Q: What does PBEsol give for ζ-Nb2O5 (remark: doubtful: it includes the strain energy of another functional's geometry)?
A: The energy of formation is -2.76 eV per atom.
Experimentally, Nb2O5 (phase not stated) has a formation enthalpy of -1896.5 kJ/mol, or -2.808 eV/atom.

Q: What does PBEsol give for RuCoNi (C2/m) (-1.5% uniaxial strain along [010])?
A: The net moment is 0.59 μB per atom.

Q: What does r2SCAN give for sulvanite-type Cu3NbS4?
A: The density is 4.146 g/cm³, the mean distance to the nearest neighbour is 2.326 Å, the lattice constant a is 5.484 Å and the mean distance from the Nb site to its 4 nearest neighbours is 2.309 Å.
As measured, it has a = 5.501 Å (powder XRD).

Q: What does PBE give for ordered Zr0.75Ti0.25N (Pm-3m) (remark: doubtful: it includes the strain energy of another functional's geometry)?
A: The energy of formation is -1.74 eV per atom.

Q: What does PET-MAD-S 1.6 (machine-learned potential) give for ordered Si0.5Ge0.25Sn0.25 (P-4m2) (+1% biaxial strain in the (001) plane)?
A: The energy relative to the unstrained cell is 1.548 meV/atom and the mean in-plane stress, positive in tension is 1.007 GPa.

Q: What does PBEsol give for rock-salt MgS (Fm-3m)?
A: The shear modulus (Hill average) is 55.19 GPa, the Young's modulus (Hill average) is 134.3 GPa, the elastic constant C11 is 154.1 GPa, the elastic constant C12 is 41.48 GPa and the elastic constant C44 is 54.45 GPa.

Task: estimate the PBE result for MgCuN (F-43m).
Answer: volume 11.4 Å³ per atom

Task: estimate the BLYP result for TiWAl2 (P4/mmm).
Answer: energy of formation -0.17 eV per atom

Q: What does r2SCAN give for KTlI2 (P-3m1) (remark: without LO-TO splitting)?
A: The top optical phonon is 116 cm⁻¹.

Task: estimate the PBEsol result for a two-dimensional structure of Pb3BiSb5Te12.
Answer: energy of formation -0.17 eV per atom

Task: estimate the MACE-MPA-0 (machine-learned potential) result for Cs4PtNiH4 (P4/mmm).
Answer: bulk modulus 12 GPa

Task: estimate the PBEsol0 result for α-CuAlCl4.
Answer: computed band gap 5.16 eV
In the lab, it shows an optical gap of 4.39 eV (powder, diffuse reflectance).

Q: What does HSE06@PBE give for monoclinic NaOH (+0.8% uniaxial strain along [001])?
A: The computed smallest direct gap is 4.562 eV.

Q: What does PBEsol give for ordered Ge1.5Si1.5N4 (Cc) (remark: doubtful: it includes the strain energy of another functional's geometry)?
A: The energy of formation is -0.70 eV per atom.

Q: What does SevenNet-l3i5 (machine-learned potential) give for Sc2CoIrO6 (C2/m) (remark: doubtful: it relaxed to a cell whose proportions differ from the given one's by over 8%)?
A: The bulk modulus is 115 GPa.

Task: estimate the MACE-MPA-0 (machine-learned potential) result for Al3NP2 (C222) (+2% uniaxial strain along [100]).
Answer: volume 16.7 Å³ per atom